Simulation summary

According to r2SCAN+U, ScAlV₂O₆ in P1, #1 has a highest phonon frequency ω_max of 718 cm^-1, a maximum longitudinal phonon frequency at the Gamma point of 718 cm^-1, an average phonon frequency of 403 cm^-1, a Debye temperature from the first moment of the phonon density of states of 774 K, a largest phonon band gap of 0 cm^-1 and a vibrational energy at 0 K of 75.0 meV per atom.

At the r²SCAN level, Mg₅SeS₄ in I4/mmm, #139 shows a highest phonon frequency ω_max of 406 cm^-1, a maximum longitudinal phonon frequency at the Gamma point of 406 cm^-1, an average phonon frequency of 213 cm^-1, a Debye temperature from the first moment of the phonon density of states of 409 K, a largest phonon band gap of 0 cm^-1 and a vibrational energy at 0 K of 39.6 meV per atom.

According to r²SCAN, TlSe-type KInS₂ has a highest phonon frequency ω_max of 341 cm^-1, an average phonon frequency of 169 cm^-1, a Debye temperature from the first moment of the phonon density of states of 324 K, a largest phonon band gap of 55 cm^-1, a vibrational energy at 0 K of 31.4 meV per atom and a c_v at 298 K of 0.427 J/(g K).

At the r²SCAN level, CaMg₂CrN₄ in Pmn2₁, #31 shows a highest phonon frequency ω_max of 907 cm^-1, a maximum longitudinal phonon frequency at the Gamma point of 907 cm^-1, an average phonon frequency of 417 cm^-1, a Debye temperature from the first moment of the phonon density of states of 800 K, a largest phonon band gap of 87 cm^-1 and a vibrational energy at 0 K of 77.5 meV per atom.

According to r2SCAN+U, inverse spinel nickel ferrite in Imma, #74 has a highest phonon frequency ω_max of 701 cm^-1, an average phonon frequency of 363 cm^-1, a Debye temperature from the first moment of the phonon density of states of 696 K, a largest phonon band gap of 31 cm^-1, a vibrational energy at 0 K of 67.5 meV per atom and a c_v at 298 K of 0.570 J/(g K).

At the r²SCAN level, AgHg₃SbO₆ in R3̄c, #167 shows a highest phonon frequency ω_max of 676 cm^-1, an average phonon frequency of 280 cm^-1, a Debye temperature from the first moment of the phonon density of states of 537 K, a largest phonon band gap of 118 cm^-1, a vibrational energy at 0 K of 52.0 meV per atom and a c_v at 298 K of 0.242 J/(g K).

At the r²SCAN level, Ti₃Sn₇O₂₀ in Cmmm, #65 shows a highest phonon frequency ω_max of 780 cm^-1, an average phonon frequency of 384 cm^-1, a Debye temperature from the first moment of the phonon density of states of 736 K, a largest phonon band gap of 0 cm^-1, a vibrational energy at 0 K of 71.4 meV per atom and a c_v at 298 K of 0.428 J/(g K).

At the r²SCAN level, NiCu3 in Pm-3m shows a highest phonon frequency ω_max of 278 cm^-1, an average phonon frequency of 185 cm^-1, a Debye temperature from the first moment of the phonon density of states of 354 K, a largest phonon band gap of 0 cm^-1, a vibrational energy at 0 K of 34.3 meV per atom and a c_v at 298 K of 0.373 J/(g K).

According to r2SCAN+rVV10, Nb₂S₉ in P1̄, #2 has a highest phonon frequency ω_max of 561 cm^-1, an average phonon frequency of 259 cm^-1, a Debye temperature from the first moment of the phonon density of states of 498 K, a largest phonon band gap of 44 cm^-1, a vibrational energy at 0 K of 48.3 meV per atom and a c_v at 298 K of 0.497 J/(g K).

At the r²SCAN level, FePd₅ in P6̄2m, #189 shows a highest phonon frequency ω_max of 230 cm^-1, an average phonon frequency of 145 cm^-1, a Debye temperature from the first moment of the phonon density of states of 278 K, a largest phonon band gap of 0 cm^-1, a vibrational energy at 0 K of 26.9 meV per atom and a c_v at 298 K of 0.244 J/(g K).

At the r²SCAN level, Rb4MgF6 in R-3c shows a highest phonon frequency ω_max of 446 cm^-1, a maximum longitudinal phonon frequency at the Gamma point of 446 cm^-1, an average phonon frequency of 188 cm^-1, a Debye temperature from the first moment of the phonon density of states of 362 K, a largest phonon band gap of 37 cm^-1 and a vibrational energy at 0 K of 35.0 meV per atom.

At the r²SCAN level, K₂MgMo₂O₈·2H₂O in P1̄, #2 shows a highest phonon frequency ω_max of 3479 cm^-1, a maximum longitudinal phonon frequency at the Gamma point of 3479 cm^-1, an average phonon frequency of 638 cm^-1, a Debye temperature from the first moment of the phonon density of states of 1223 K, a largest phonon band gap of 1632 cm^-1 and a vibrational energy at 0 K of 118.6 meV per atom.

At the r²SCAN level, FeGa₂Se₄ in P4̄2m, #111 shows a highest phonon frequency ω_max of 290 cm^-1, a maximum longitudinal phonon frequency at the Gamma point of 289 cm^-1, an average phonon frequency of 161 cm^-1, a Debye temperature from the first moment of the phonon density of states of 309 K, a largest phonon band gap of 14 cm^-1 and a vibrational energy at 0 K of 29.9 meV per atom.

At the r²SCAN level, trivanadium tetrasulfide in P6₃/m, #176 (remark: may be too low, without LO-TO splitting) shows a highest phonon frequency ω_max of 385 cm^-1.

At the r2SCAN+rVV10 level, Mg₂TeSe in I4̄2d, #122 shows a highest phonon frequency ω_max of 320 cm^-1, a maximum longitudinal phonon frequency at the Gamma point of 320 cm^-1, an average phonon frequency of 176 cm^-1, a Debye temperature from the first moment of the phonon density of states of 338 K, a largest phonon band gap of 81 cm^-1 and a vibrational energy at 0 K of 32.7 meV per atom.

At the r²SCAN level, KCaVO₄ in Cmcm, #63 shows a highest phonon frequency ω_max of 962 cm^-1, a maximum longitudinal phonon frequency at the Gamma point of 962 cm^-1, an average phonon frequency of 345 cm^-1, a Debye temperature from the first moment of the phonon density of states of 662 K, a largest phonon band gap of 298 cm^-1 and a vibrational energy at 0 K of 64.1 meV per atom.

At the r2SCAN+U level, Al2V2O7 in C2/c shows a highest phonon frequency ω_max of 1007 cm^-1, a maximum longitudinal phonon frequency at the Gamma point of 1007 cm^-1, an average phonon frequency of 436 cm^-1, a Debye temperature from the first moment of the phonon density of states of 836 K, a largest phonon band gap of 0 cm^-1 and a vibrational energy at 0 K of 81.1 meV per atom.

According to r²SCAN, δ1-lithium zinc phosphate has a highest phonon frequency ω_max of 1152 cm^-1, a maximum longitudinal phonon frequency at the Gamma point of 1152 cm^-1, an average phonon frequency of 473 cm^-1, a Debye temperature from the first moment of the phonon density of states of 908 K, a largest phonon band gap of 291 cm^-1 and a vibrational energy at 0 K of 88.0 meV per atom.

At the r²SCAN level, Cs₂ZnH₄ in Pnma, #62 shows a highest phonon frequency ω_max of 1530 cm^-1, an average phonon frequency of 521 cm^-1, a Debye temperature from the first moment of the phonon density of states of 1000 K, a largest phonon band gap of 668 cm^-1, a vibrational energy at 0 K of 96.9 meV per atom and a c_v at 298 K of 0.338 J/(g K).

According to r2SCAN+U, FeScTeO6 in P42nm has a highest phonon frequency ω_max of 782 cm^-1, an average phonon frequency of 393 cm^-1, a Debye temperature from the first moment of the phonon density of states of 753 K, a largest phonon band gap of 8 cm^-1, a vibrational energy at 0 K of 73.0 meV per atom and a c_v at 298 K of 0.508 J/(g K).

At the r2SCAN+rVV10 level, CuGa5Te8 in P-42m shows a highest phonon frequency ω_max of 240 cm^-1, an average phonon frequency of 128 cm^-1, a Debye temperature from the first moment of the phonon density of states of 246 K, a largest phonon band gap of 9 cm^-1, a vibrational energy at 0 K of 23.8 meV per atom and a c_v at 298 K of 0.234 J/(g K).

According to r2SCAN+U, MnScO₃ in P6₃cm, #185 has a highest phonon frequency ω_max of 763 cm^-1, an average phonon frequency of 376 cm^-1, a Debye temperature from the first moment of the phonon density of states of 721 K, a largest phonon band gap of 0 cm^-1, a vibrational energy at 0 K of 69.9 meV per atom and a c_v at 298 K of 0.634 J/(g K).

At the r²SCAN level, Ca₂CuF₈ in C2/m, #12 (remark: has imaginary modes; may be too low, without LO-TO splitting) shows a highest phonon frequency ω_max of 709 cm^-1.

According to r²SCAN, La₃Ni₂B₂N₃ in I4/mmm, #139 has a highest phonon frequency ω_max of 1014 cm^-1, an average phonon frequency of 300 cm^-1, a Debye temperature from the first moment of the phonon density of states of 575 K, a largest phonon band gap of 490 cm^-1, a vibrational energy at 0 K of 55.7 meV per atom and a c_v at 298 K of 0.344 J/(g K). Measurements on it find a Debye temperature of 303 K (polycrystal, calorimetric, T^3 term of the normal-state heat capacity in 9 T).

At the r²SCAN level, AgBiCu₂F₈ in I422, #97 shows a highest phonon frequency ω_max of 550 cm^-1, a maximum longitudinal phonon frequency at the Gamma point of 532 cm^-1, an average phonon frequency of 229 cm^-1, a Debye temperature from the first moment of the phonon density of states of 440 K, a largest phonon band gap of 31 cm^-1 and a vibrational energy at 0 K of 42.6 meV per atom.

According to r²SCAN, InAl₇N₈ in Cm, #8 has a highest phonon frequency ω_max of 882 cm^-1, a maximum longitudinal phonon frequency at the Gamma point of 882 cm^-1, an average phonon frequency of 501 cm^-1, a Debye temperature from the first moment of the phonon density of states of 962 K, a largest phonon band gap of 29 cm^-1 and a vibrational energy at 0 K of 93.2 meV per atom.

At the r²SCAN level, α-calcium borohydride in Fddd, #70 (remark: has imaginary modes) shows a highest phonon frequency ω_max of 2485 cm^-1 and a maximum longitudinal phonon frequency at the Gamma point of 2483 cm^-1.

At the r²SCAN level, MgPd₂F₈ in C2/m, #12 shows a highest phonon frequency ω_max of 654 cm^-1 and a maximum longitudinal phonon frequency at the Gamma point of 654 cm^-1.

At the r²SCAN level, Ca₂ZnMoO₆ in P2₁/c, #14 shows a highest phonon frequency ω_max of 788 cm^-1, an average phonon frequency of 333 cm^-1, a Debye temperature from the first moment of the phonon density of states of 639 K, a largest phonon band gap of 73 cm^-1, a vibrational energy at 0 K of 61.9 meV per atom and a c_v at 298 K of 0.584 J/(g K).

According to r2SCAN+rVV10, tetragonal thallium monosulfide in I4/mcm, #140 has a highest phonon frequency ω_max of 304 cm^-1, an average phonon frequency of 128 cm^-1, a Debye temperature from the first moment of the phonon density of states of 246 K, a largest phonon band gap of 33 cm^-1, a vibrational energy at 0 K of 23.8 meV per atom and a c_v at 298 K of 0.201 J/(g K).

At the r2SCAN+rVV10 level, Tl4PbSe3 in I4/mcm (remark: has imaginary modes; may be too low, without LO-TO splitting) shows a highest phonon frequency ω_max of 141 cm^-1.

At the r²SCAN level, Y₃InO₆ in R3̄, #148 shows a highest phonon frequency ω_max of 635 cm^-1, a maximum longitudinal phonon frequency at the Gamma point of 628 cm^-1, an average phonon frequency of 319 cm^-1, a Debye temperature from the first moment of the phonon density of states of 612 K, a largest phonon band gap of 10 cm^-1 and a vibrational energy at 0 K of 59.4 meV per atom.